Simulation summary

r²SCAN run on Zr₂Ir₂SnTe (P-4m2, No. 115) finished: net magnetic moment = 0.00 μB/atom
r2SCAN+rVV10 run on tantalum oxide triiodide (P6₃/mcm, No. 193) finished: net magnetic moment = 0.00 μB/atom
r2SCAN+rVV10 run on CdSe₂ (Pbca, No. 61) finished: net magnetic moment = 0.00 μB/atom
HSE run on vanadia (P4/nmm, No. 129) finished: net magnetic moment = 0.00 μB/atom
r²SCAN run on Ti₄N₅ (P-4m2, No. 115) finished: net magnetic moment = 0.00 μB/atom
r2SCAN+rVV10 run on Rb₄Sn₂Te₇ (C2, No. 5) finished: net magnetic moment = 0.00 μB/atom
GGA-PBEsol run on CaRh₂O₄ (Cmcm, No. 63) finished: net magnetic moment = 0.00 μB/atom
r2SCAN+D4 run on Ta₇Nb₆Te₂₆ (R-3c, No. 167) finished: net magnetic moment = 0.00 μB/atom
r²SCAN run on Hf4CN3 (Pm-3m) finished: net magnetic moment = 0.00 μB/atom
r²SCAN run on Zr5Ta4C5N4 (R-3m) finished: net magnetic moment = 0.00 μB/atom
r²SCAN run on NaLaVO₄ (P4/nmm, No. 129) finished: net magnetic moment = 0.00 μB/atom
r²SCAN run on In₂GaAlAs₄ (Pc, No. 7) finished: net magnetic moment = 0.00 μB/atom
r²SCAN run on barium ruthenium trioxide (Cmcm, No. 63) finished: net magnetic moment = 0.00 μB/atom; vs measured: BaRuO3 (3C cubic perovskite, Pm-3m): saturation moment per atom = 0.16 μB
r²SCAN run on TiOI₂ (Cmc2₁, No. 36) finished: net magnetic moment = 0.00 μB/atom
r2SCAN+rVV10 run on BaSn₁₂Te₁₃ (R-3, No. 148) finished: net magnetic moment = 0.00 μB/atom
r²SCAN run on Cd(NH₃)F₂ (R3m, No. 160) finished: net magnetic moment = 0.00 μB/atom